Experiment gives the (100) surface of SnS (Pnma) an ionisation energy of 4.71 eV (single crystal, (100) face, XPS valence band edge and secondary electron cutoff). We ran DFT (r2SCAN) on an α-SnS(100) slab and found that its ionization energy is 4.98 eV.
We ran DFT (r2SCAN) on Ta15V2In2 in P4/mmm and found that its formation energy is 0.03 eV per atom.
We ran DFT (r2SCAN) on Ba4Sm2Cu5NbO14 in P4/mbm and found that its volume is 14.0 Å³ per atom.
We ran hybrid DFT (HSE06) on ordered Ba0.5Sr0.5TiO3 in C2/c and found that its magnetic moment is 0.00 μB per atom.
We ran the study of doping limits (r2SCAN+rVV10, against HSE06's band edges) on PtSiS in Pbca and found that its p-type doping limit above the valence-band top is -0.51 eV, its n-type doping limit below the conduction-band bottom is -0.64 eV and its higher doping limit is -0.51 eV.
When K3Mn2H2F5 in Immm is calculated with r2SCAN+rVV10, without spin-orbit coupling, averaged at 300 K, over all directions, the mean hole mass is 1.76 mₑ.
We ran r2SCAN+rVV10 on ordered Bi2Te2.5S0.5 in Cm and found that its bulk modulus is 29 GPa.
We ran DFT (r2SCAN) on a TaTeI3(110) slab in C2/c and found that its surface energy is 0.05 J/m².
When TiO(SO4)·H2O in P2_12_12_1 is calculated with G0W0 from r2SCAN, the least direct gap by G0W0 from r2SCAN is 4.94 eV and the excess of the least direct gap over the band gap by G0W0 from r2SCAN is 0.01 eV.
We ran hybrid DFT (HSE06) on ordered TlIn16Se7.5S15.5 in Pm and found that its volume is 31.4 Å³ per atom.
When a Th3Ni13B2(0001) slab in P6/mmm is calculated with DFT (r2SCAN), the adsorption energy of whole NH3 in r2SCAN is -0.83 eV.
When cubic SnWO4 is calculated with DFT (r2SCAN), the density is 6.10 g/cm³, the energy above competing phases is 28 meV/atom and the cohesive energy is 5.76 eV/atom.
We ran DFT (r2SCAN) on Cs2Zr27Bi18N18 in P-6m2 and found that its density is 7.61 g/cm³, its cohesive energy is 5.51 eV/atom and its states at Fermi level is 0.26 per eV per atom.
We ran RPBE on a Li2PdPtIn(0001) slab in R3m and found that its adsorption energy of O by RPBE is 0.03 eV, its adsorption energy of CO by RPBE is -1.26 eV and its adsorption energy of O less that of CO by RPBE is 1.29 eV.
When Ta2MnCo3 in R-3m is calculated with the RPA on formation and cohesion (on r2SCAN's orbitals) (remark: from α-Mn and ferromagnetic hcp Co), the formation energy by the RPA is -0.16 eV per atom.
When SrCe2O4 in I-42d is calculated with DFT (r2SCAN), the density is 6.87 g/cm³, the energy above competing phases is 71 meV/atom and the cohesive energy is 6.40 eV/atom.
When CsLiBeGeP4 in I-4 (face: (0 0 1)) is calculated with a learned potential, on slabs that it relaxed and DFT didn't, the mean surface energy of the equilibrium shape, from slabs that a learned potential relaxed and DFT didn't is 0.62 J/m², the share of the equilibrium shape on its main form of face, from slabs that a learned potential relaxed and DFT didn't is 61 %, the flatness of the equilibrium shape, from slabs that a learned potential relaxed and DFT didn't is 1.22, the elongation of the equilibrium shape, from slabs that a learned potential relaxed and DFT didn't is 1, the sphericity of the equilibrium shape, from slabs that a learned potential relaxed and DFT didn't is 0.93 and the share of the equilibrium shape on {001}, from slabs that a learned potential relaxed and DFT didn't is 0.00 %.
When Be7HgPo6Te2 in C2 is calculated with DFT (r2SCAN) (remark: with spin-orbit coupling), the energy above competing phases is 31 meV/atom.
We ran DFT (r2SCAN) on ZnTa27WSi8N40 in R3m and found that its volume is 10.8 Å³ per atom.
We ran DFT (r2SCAN) on Ti11VSi6 in P-31m and found that its volume is 14.8 Å³ per atom.
We ran DFT (r2SCAN) on a Th2PaP4(111) slab in I-42d and found that its surface energy is 1.31 J/m².
As measured, PbO2 (III) has a bulk modulus of 223 GPa. We ran DFT (r2SCAN) on PbO2 in P2/m and found that its bulk modulus is 56 GPa.
We ran DFT (r2SCAN) on ordered CdGe0.5Si0.5As0.5P1.5 in P1 and found that its shear modulus is 38 GPa and its Young's modulus is 98 GPa.
We ran hybrid DFT (HSE06) on CaMgAl2Si2N6 in Pc and found that its calculated band gap is 5.17 eV.